DFT results

| Compound | Symmetry | Case | expt. | Method | Result |
|---|---|---|---|---|---|
| SrAgGe | Imm2 | - | - | DFT-r2SCAN | net spin moment 0.00 Bohr magnetons per atom |
| Te6BrCl2 | Cm | - | - | HSE06+D3 | computed electronic band gap 1.09 eV |
| BaHfN2 | P4/nmm | - | - | HSE06 with spin-orbit coupling | minimum direct gap minus fundamental gap from HSE06 with spin-orbit coupling 0.00 eV; HSE06 band gap reduction due to spin-orbit coupling 0.07 eV |
| Li2NiMnO4 | P2 | - | - | r2SCAN+U | mean atomic volume 8.4 Å³ per atom |
| BaZr(BO₃)₂ | R-3m | start: r²SCAN | - | G0W0 from r2SCAN | minimum direct G0W0 band gap (r2SCAN starting point) 6.77 eV; difference between the direct and fundamental band gaps (G0W0 from r2SCAN) 0.09 eV |
| CrVF₆ | R-3 | - | - | r2SCAN+U | E_AFM − E_FM at the same geometry 2.7 meV per magnetic atom; change in E_AFM − E_FM per 1% volume expansion -0.31 meV per magnetic atom; relative volume excess of the ferromagnetic state over the antiparallel spin state -0.30 %; local moment size ratio m_FM/m_AFM 1.01; absolute change in the FM–AFM energy difference for a 1% volume increase 0.31 meV per magnetic atom; absolute volumetric strain at which the two magnetic states would have equal energy 6.8 % |
| Cd₂SnBi₂ | P-3m1 | - | - | DFT-r2SCAN | ρ_calc 6.96 g/cm^3; energy relative to competing phases 70 meV per atom; cohesion energy 1.92 eV per atom; density of states at the Fermi energy 0.18 per eV per atom |
| EuBe₃Al₂O₇ | P3m1 | - | - | DFT-r2SCAN | E_form -3.08 eV per atom |
| Mg₄ReN₅ | I4 | - | - | DFT-PBEsol | net spin moment 0.00 Bohr magnetons per atom |
| Fe₂O(PO₄) | I4₁md | - | Fe2O(PO4) (Pnma): ordered moment 4.22 μB (for Fe, the larger of two iron sites, at 12.1 K) | r2SCAN+U | maximum on-site magnetic moment 3.79 Bohr magnetons; saturation magnetization 0.00 T; magnetic energy difference ΔE = E_other − E_FM (lowest-energy other order) -52.9 meV per magnetic atom |
| NaLi₂DyI₆ | C2 | - | - | r2SCAN+rVV10 | mean atomic volume 36.5 Å³ per atom |
| CsRbSe | I4/m | - | - | DFT-HSE06 | computed electronic band gap 2.43 eV |